DFT results

1. HfZrGeSiO8 in #82, -1.6% [001] uniaxial strain: PBEsol unit cell dimension a 4.806 Å, cell length c 10.28 Å, ρ 6.971 g/cm³, average nearest-neighbor distance 1.786 Å, smallest first-neighbour distance of zirconium 2.112 Å, maximum distance from Zr to its first-shell neighbors 2.268 Å
2. DyMn2CuAl2 in #51: PBE unit cell dimension a 7.794 Å, unit cell dimension b 3.991 Å, cell length c 6.612 Å
3. cubic AlAs, under 1 GPa: PBEsol+D3 calculated band gap Eg 1.44 eV [observed: AlAs (F-43m) at ambient pressure: band gap = 2.16 eV]
4. Ag3CuIn8 in #21, (001)-plane biaxial strain: -4.5%, cell clamped out of plane: PET-MAD-S 1.6 (machine-learned potential) strain energy 41.68 meV/atom, mean in-plane stress (negative in compression) -7.697 GPa
5. fcc Ir: r²SCAN V/N 14.3 A^3/atom [observed: volume = 14.15 Å³/atom (diffraction)]
6. CdS in #186, with the lattice vectors of CdSe: PBEsol Hill-averaged shear modulus GH 19.48 GPa, isotropic Young's modulus in the Voigt–Reuss–Hill (VRH) scheme 48.79 GPa, elastic stiffness coefficient c11 60.28 GPa, elastic stiffness coefficient c12 21.47 GPa, elastic stiffness coefficient c13 16.32 GPa [observed: unstrained CdS (P63mc): shear modulus = 15 GPa, Young's modulus = 42 GPa, C11 = 90.7 GPa; unstrained CdS (hexagonal (6mm), P63mc): C13 = 46.4 GPa (single crystal); unstrained CdS (hexagonal, P63mc): C12 = 54.6 GPa (single crystal, 298 K)]
7. SrZrPd2Bi2 in #160: PBE0 calculated smallest direct gap 1.127 eV
8. Co2FeTl in #225: SevenNet-l3i5 (machine-learned potential) V/N 13.8 A^3/atom
9. GaAl2N3 in #156, (10-10) plane strained biaxially by +1.5%: PET-OMat-S (machine-learned potential) strain energy 5.887 meV/atom, mean in-plane stress (negative in compression) 5.667 GPa
10. TaSi2CGe2 in #156: PET-MAD-S 1.6 (machine-learned potential) bulk modulus 118 GPa
11. LiAg5Ge2 in #6: PET-MAD-S 1.6 (machine-learned potential) E_form 0.02 eV/atom
12. BiIn3Se3Te3, sheet: r²SCAN electron effective mass 0.52 m0
13. Ba3Pb2O7 in #139: r²SCAN electron effective mass 0.34 m0
14. In3Na5O4 in #25, ε = +1% along [010], all other strain components zero: revPBE (remark: doubtful) near-Fermi-level density of states (DOS, window half-width ≈ 0.4 eV) 0.125 states/eV per atom
15. WMo2C3 in P-6m2, at 3 GPa: PBEsol unit cell dimension a 2.885 Å, cell length c 8.424 Å, ρ 11.26 g/cm³, average nearest-neighbor distance 2.178 Å, smallest first-neighbour distance of tungsten 2.182 Å, maximum distance from W to its first-shell neighbors 2.182 Å
16. Cd4S3Te in #156, (0001) plane strained biaxially by -3.6%: r²SCAN (remark: doubtful: the gap is so narrow that the bands may be crossed or inverted) calculated smallest direct gap 0.016 eV
17. BaSrZr2O6 in Pmm2, +0.75% biaxial strain in the (001) plane: MACE-MPA-0 (machine-learned potential) V/N 15.3 A^3/atom
18. K2TaNbO6 in #160: PBEsol (remark: doubtful) hole effective mass (harmonic mean over directions) 1.458 m0
19. Ti3C2Si in #194, (0001) plane strained biaxially by -0.8%: PBEsol V/N 11.6 A^3/atom [observed: unstrained Ti3C2Si (P63/mmc): volume = 11.96 Å³/atom (diffraction)]
20. rhombohedral BiAlO3 in R3c, at 2.5 GPa, started as R3c: PBE calculated smallest direct gap 2.994 eV
21. CoFe in #38, -0.5% [001] uniaxial strain: PBE unit cell dimension a 2.838 Å, unit cell dimension b 4.017 Å, cell length c 11.99 Å, ρ 8.368 g/cm³, average nearest-neighbor distance 2.431 Å, smallest first-neighbour distance of iron 2.423 Å [observed: unstrained CoFe (phase not stated): density = 8031 kg/m³]
22. CaAg2GeO4 in I-42m: PBEsol Hill-averaged shear modulus GH 8.61 GPa, isotropic Young's modulus in the Voigt–Reuss–Hill (VRH) scheme 25.07 GPa, elastic stiffness coefficient c11 119.0 GPa, elastic stiffness coefficient c12 94.22 GPa, elastic stiffness coefficient c13 83.88 GPa
23. Hg2MgSeTe2 in #44: HSE06 calculated smallest direct gap 0.745 eV
24. GdScIr4 in F-43m: PET-OMat-S (machine-learned potential) (remark: without LO-TO splitting) maximum zone-center phonon frequency (no LO-TO splitting) 227 cm-1